Computed values

Task: estimate the HSE06 result for Hf3Ta2O11 (space group P21/c).
Answer: V/N 10.4 Å^3/atom

Task: estimate the r2SCAN result for LaPdSi (space group I41md).
Answer: V/N 22.4 Å^3/atom

Task: estimate the r2SCAN+U result for Li2CrO3 (lithium chromium oxide) (space group Immm, no. 71).
Answer: V/N 8.1 Å^3/atom

Task: estimate the r2SCAN result for gamma-MnO(OH) (space group P21/c).
Answer: V/N 8.4 Å^3/atom
In experiments on it, the volume is 8.45 Å³/atom (diffraction).